Computed values

[r2SCAN meta-GGA] MoPt (space group Pmma), +1% uniaxial strain along [100]: lattice constant a = 4.520 Å, lattice constant b = 2.724 Å, lattice constant c = 4.940 Å, density = 15.89 g/cm³, mean distance to the nearest neighbour = 2.724 Å, shortest distance from Pt to its first shell of neighbours = 2.724 Å; vs lab value: MoPt (Pmma): a = 4.475, b = 2.729, c = 4.914 Å (on the paper's own axes); unstrained MoPt (phase not stated): density 15.7 g/cm³ (approximate)
[LDA (VWN)] MgPd2Ag (space group Fm-3m): density of states within about 0.2 eV of the Fermi level = 0.202 states/eV per atom, mean Fermi velocity = 9.294 10⁵ m/s
[MACE-MPA-0 (machine-learned potential)] Co5Pt2PdNi2 (space group P4/mmm): volume = 12.6 Å³/atom
[DFT (PBEsol)] MnPd4CuGa2 (space group P4/mmm), at 1.5 GPa: lattice constant a = 4.412 Å, lattice constant c = 5.643 Å, density = 10.33 g/cm³, mean distance to the nearest neighbour = 2.618 Å, shortest distance from Mn to its first shell of neighbours = 2.620 Å, longest distance from Mn to its first shell of neighbours = 3.120 Å
[OFR2] Au7Ge (space group Fm-3m): formation energy = 0.07 eV/atom
[PET-OMat-S (machine-learned potential)] NbNi5Mo6 (space group Immm): volume = 14.0 Å³/atom
[DFT (PBEsol)] IGZO (space group R3m), +3% biaxial strain in the (11-20) plane: volume = 12.1 Å³/atom
[SevenNet-l3i5+D3(BJ) (machine-learned potential)] Al3BAs4 (space group Cm): bulk modulus = 69 GPa
[HSE06 hybrid DFT] MgSr (space group Pm-3m): density of states within about 0.2 eV of the Fermi level = 0.719 states/eV per atom, mean Fermi velocity = 6.154 10⁵ m/s, shear modulus (Hill average) = 11.31 GPa, Young's modulus (Hill average) = 28.45 GPa, elastic constant C11 = 26.43 GPa, elastic constant C12 = 16.14 GPa
[evGW0@PBEsol] Mg3SnSi2O8 (space group C2/m), -2% biaxial strain in the (100) plane: calculated smallest direct gap = 4.191 eV
[MACE-MPA-0 (machine-learned potential)] ZrMoN2 (space group P4/mmm): bulk modulus = 283 GPa
[r2SCAN meta-GGA] VNi2Si (space group P2_1/m), at 20 GPa: density of states within about 0.2 eV of the Fermi level = 0.579 states/eV per atom
[r²SCAN+rVV10] Fr3CsBrCl3 (space group Amm2): mean electron effective mass = 0.36 m_e
[PET-OMat-S (machine-learned potential)] Rb2GeClBr5 (space group I4mm): volume = 34.5 Å³/atom
[HSE06 hybrid DFT] Ga6O (space group R-3m): volume = 20.7 Å³/atom
[DFT (PBEsol)] Ti2Fe2Rh2GaAl (space group P-4m2): elastic constant C44 = 119.7 GPa, Poisson's ratio (Hill average) = 0.272, longitudinal speed of sound in a polycrystal = 6.713 km/s, transverse speed of sound in a polycrystal = 3.759 km/s, elastic Debye temperature = 532.2 K
[DFT (PBEsol)] Mg2ZrSiO6 (space group R3): volume = 10.0 Å³/atom
[MACE-MPA-0 (machine-learned potential)] half-Heusler URhSb: shear modulus (Hill average) = 47.23 GPa, Young's modulus (Hill average) = 126.4 GPa, elastic constant C11 = 197.2 GPa, elastic constant C12 = 96.75 GPa, elastic constant C44 = 45.34 GPa, Poisson's ratio (Hill average) = 0.338
[DFT (PBEsol)] Mn2Ru2PdPt5Ni6 (space group Fmm2): formation energy = -0.06 eV/atom
[AM05] YMnSb2 (space group P4/nmm): net magnetic moment = 0.00 μB/atom
[DFT (PBEsol)] Pt7Co (space group Fm-3m): density = 20.25 g/cm³, mean distance to the nearest neighbour = 2.744 Å, lattice constant a = 7.760 Å, mean distance from the Pt site to its 12 nearest neighbours = 2.744 Å
[DFT-LDA] vanadium(III) oxychloride, two-dimensional crystal, +1.2% biaxial strain in its plane: net magnetic moment = 0.66 μB/atom
[HSE06 hybrid DFT] NaNbWO6 (space group P-421m), +0.5% biaxial strain in the (001) plane: volume = 12.5 Å³/atom
[r2SCAN meta-GGA] Zr3Ta5Si8 (space group Pm): formation energy = -0.62 eV/atom
[r2SCAN meta-GGA] Rb3KZn2Pb2 (space group Pm), -2.25% biaxial strain in the (001) plane: hole mass (harmonic mean over directions) = 1.321 m_e, energy relative to the unstrained cell = 1.563 meV/atom, mean in-plane stress, positive in tension = -0.249 GPa
[HSE06 hybrid DFT] Cr2AlInSe6 (space group Cm), spins alternating (001) planes: calculated smallest direct gap = 1.798 eV, largest spin moment on one atom = 3.203 μB
[EAM (force field)] Co2Pt2NiAl (space group C2/m), +1.5% uniaxial strain along [001]: energy relative to the unstrained cell = 1.351 meV/atom, uniaxial stress, positive in tension = 2.218 GPa
[PET-MAD-S 1.6 (machine-learned potential)] Al3MoC4 (space group R-3m): formation energy = 0.31 eV/atom
[PET-MAD-S 1.6 (machine-learned potential)] CaSc2O4 (space group Pnma): volume = 11.7 Å³/atom; vs lab value: volume 12.20 Å³/atom (diffraction)
[r2SCAN meta-GGA] HfTiMo2O10 (space group P-1), +1.6% uniaxial strain along [001]: hole mass (harmonic mean over directions) = 0.677 m_e, energy relative to the unstrained cell = 2.952 meV/atom, uniaxial stress, positive in tension = 3.910 GPa
[DFT (PBEsol)] BaTi2HfO6 (space group P4/mmm): formation energy = -2.86 eV/atom
[r2SCAN meta-GGA] BaSrO2 (space group P4/mmm): volume = 19.4 Å³/atom